Computed values

A freestanding sheet of KOsOBr4 (space group No. 12) (thickness of 2 layers) was studied in rVV10 (remark: doubtful), where its net spin moment equals 0.0 μB/atom.
A neutral missing Se atom (site 1 of 6) in Hf4SSe6Te (space group No. 156) (36-atom cell, μi = μi(pure element)) was studied in r²SCAN+D3(BJ), where its energy of formation equals 4.0 eV.
Within DFT (r2SCAN), Cd incorporated on the Tl sublattice in RbTlI2 (space group No. 160) (substitution level 1/7) is found to have a total spin magnetic moment of the cell of 1 Bohr magnetons and a maximum atom-resolved spin moment of 0.533 Bohr magnetons.
A (10-11)-cut slab of Co2PdNi2 (~9 Å thick, indexed on the ordered crystal's axes) was studied in AM05, where its net spin moment equals 1.0 μB/atom.
Fe substituting for Zn (site 3 of 3) in MgZn6O7 (space group I-4m2) (16.7% Fe) was studied in DFT (r2SCAN) (remark: doubtful: the moment doesn't fit the electron count, so bands are partly filled on this k-mesh), where its total spin magnetic moment of the cell equals 4.204 Bohr magnetons and its maximum atom-resolved spin moment equals 3.478 Bohr magnetons.
Within WC, Te incorporated on the Cl sublattice (2-fold site) in NbCl3I (space group No. 12) (substitution level 1/18) is found to have a calculated largest eigenvalue gap in the neighborhood of the Fermi level of 0.644 eV and a calculated energy gap between occupied and unoccupied states of 0.000 eV.
AuZn4Ga (space group No. 123) was studied in r²SCAN-L, where its average DOS within approximately ±0.4 eV of the Fermi level equals 0.244 states/eV per atom.
Within HSE12s, α-zinc orthovanadate is found to have a calculated largest eigenvalue gap in the neighborhood of the Fermi level of 4.948 eV and a calculated energy gap between occupied and unoccupied states of 4.948 eV. In experiments on Zn3V2O8 (Cmce), the band gap is 2.96 eV (powder, UV-vis absorption edge with integrating sphere).
A freestanding sheet of boron monoselenide (space group No. 160) (thickness of 4 layers) was studied in r²SCAN+D3(BJ), where its mh* (harmonic average over directions) equals 5.668 mₑ.
Within hybrid DFT (HSE06), Ge incorporated on the Bi sublattice in BiAlO3 (space group No. 99) (substitution level 1/8) is found to have a substitution energy of 1.2 eV.
Within DFT (LDA), PdSe6I2 (space group No. 2) is found to have a calculated electronic band gap of 0.7 eV.
Neutral S on the Mo site (site 1 of 2) in Ta2Mo2S3Se5 (space group No. 156) (calculated in a cell of 36 atoms) was studied in r²SCAN+rVV10, where its average DOS within approximately ±0.4 eV of the Fermi level equals 0.459 states/eV per atom.
C incorporated on the N sublattice (next to 3 Hf and 3 V) in HfV3Ga2N2 (space group No. 156) (substitution level 1/8) was studied in DFT-PBEsol, where its a equals 2.980 Å, its c-axis lattice parameter equals 12.87 Å, its avg. dopant–NN distance (6 neighbors) equals 2.104 Å and its lattice volume change on a per-atom basis equals 0.329 %.
Ba substituting for Cs in Cs2MoF6 (space group P-3m1) (1 in 6) was studied in r²SCAN+D3(BJ) (remark: doubtful: the cell's symmetry or starting geometry may have kept it from a lower structure), where its maximum atom-resolved spin moment equals 1.479 Bohr magnetons.
the Sc3AuAl2 (110) surface (space group No. 123) (9.6 Å thick film) was studied in AM05, where its average DOS within approximately ±0.2 eV of the Fermi level equals 0.892 states/eV per atom.
Within DFT (r2SCAN), the BaCa2Mg (110) surface (space group No. 123) (11.1 Å thick film) is found to have a surface formation energy of 0.4 J m-2.